Crystal; Space group; Case; Theory; Result; expt.
Ga3InSe2Te2; R3m; -; DSH; "computed widest gap near the Fermi level 1.169 eV; computed gap between filled and empty levels 1.169 eV"; -
AlSb (aluminum antimonide); P42/mnm; (100) slab, 11.2 Å film; HSE; computed band gap 0.8 eV; bulk AlSb (zincblende, F-43m): band gap 1.6 eV (0 K)
MgLa2HfO6; P21/c; N substituting for O (site 3 of 3), 8.33% N; SCAN+rVV10; "net spin moment of the cell 1 μB; largest spin moment on one atom 0.544 μB"; -
Ga4InTe7; Pmn21; Si atom occupying a Ga lattice site (site 2 of 2), 1 in 8; vdW-DF3-opt2; "computed widest gap near the Fermi level 0.911 eV; computed gap between filled and empty levels 0.000 eV"; -
ZrIr3B4; P63/m; -; r²SCAN; density of states within about 0.4 eV of the Fermi level 0.259 states/eV per atom; -
FeIO6Rb; P312; -; rMS-RPBEl; largest spin moment on one atom 1.706 μB; -
Y4As3Te; Pmmm; P substituting for Te, 1 in 4; r²SCAN; "lattice constant a 4.152 Å; lattice constant b 5.881 Å; lattice constant c 8.323 Å; mean distance from the doped site to its 6 nearest neighbours 2.865 Å; change in volume per atom -1.592 %"; -
As2Na2Th; P-3m1; (10-11) slab, 13.7 Å film; HSE; "mean distance to the nearest neighbour 2.845 Å; distance between the film's outermost nuclei 13.00 Å; shortest distance between two atoms 2.667 Å"; -
Sc2MoGa5; I4mm; -; GGA-PBEsol; "density of states within about 0.2 eV of the Fermi level 0.438 states/eV per atom; shear modulus (Hill average) 44.23 GPa; Young's modulus (Hill average) 117.3 GPa; elastic constant C11 143.8 GPa; elastic constant C12 108.4 GPa; elastic constant C13 79.83 GPa"; -
TiRu2Pt2Al3; P4mm; Ni substituting for Ru (next to 4 Al, 1 Pt, 5 Ru and 4 Ti), 1 in 8; r²SCAN; density of states within about 0.4 eV of the Fermi level 0.340 states/eV per atom; -
BiO3Y; C2/c; As atom occupying a Bi lattice site, 1 in 8; r²SCAN+D3(BJ); "computed widest gap near the Fermi level 3.463 eV; computed gap between filled and empty levels 3.463 eV"; BiO3Y (defective fluorite-type cubic, Fm-3m): smallest direct gap 3.6 eV (film, spectroscopic ellipsometry and optical transmission)
AuGeLa2; P21/m; neutral La-on-Au antisite defect, 32-atom cell; HSE; density of states within about 0.4 eV of the Fermi level 0.700 states/eV per atom; -
Ag2Al3Cu7; Imm2; (010) slab, 16.6 Å film; HSE; work function 4.4 eV; -
Fe2Pd7; Fmmm; (001) slab, 11.6 Å film; HSE; net moment 1.1 μB per atom; -
Ge2NbSb2Ta; P4mm; -; GGA-PBEsol; computed band gap 0.0 eV; -
Ru2V5; C2/m; (100) slab, 4.6 Å film; HSE; density of states within about 0.2 eV of the Fermi level 0.861 states/eV per atom; -
La5NO2S2Se2; C2/m; -; SevenNet-0 (machine-learned potential); volume 23 Å³ per atom; -
Mo3W5; Pmm2; -; OFR2; density of states within about 0.4 eV of the Fermi level 0.525 states/eV per atom; -
Ge3Sc4Si; Cm; -; GGA-PBEsol; energy of formation -0.9 eV per atom; -
AsMnS3Se; P-1; -; rev-vdW-DF2; energy of formation -0.4 eV per atom; -
GeNb8; Fmmm; -; r²SCAN; volume 18 Å³ per atom; -
RbNiC2N2Br; I4/mmm; neutral Rb vacancy, 28-atom cell; LDA+U; "net spin moment of the cell 3.001 μB; largest spin moment on one atom 1.653 μB"; -
AlNiPdTi; F-43m; (110) slab, 10.6 Å film; r²SCAN; surface energy 1.7 J/m²; -
GeSc2Te; R-3m; neutral Sc-on-Ge antisite defect, 28-atom cell, from the pure elements; r²SCAN+rVV10; defect formation energy 4.5 eV; -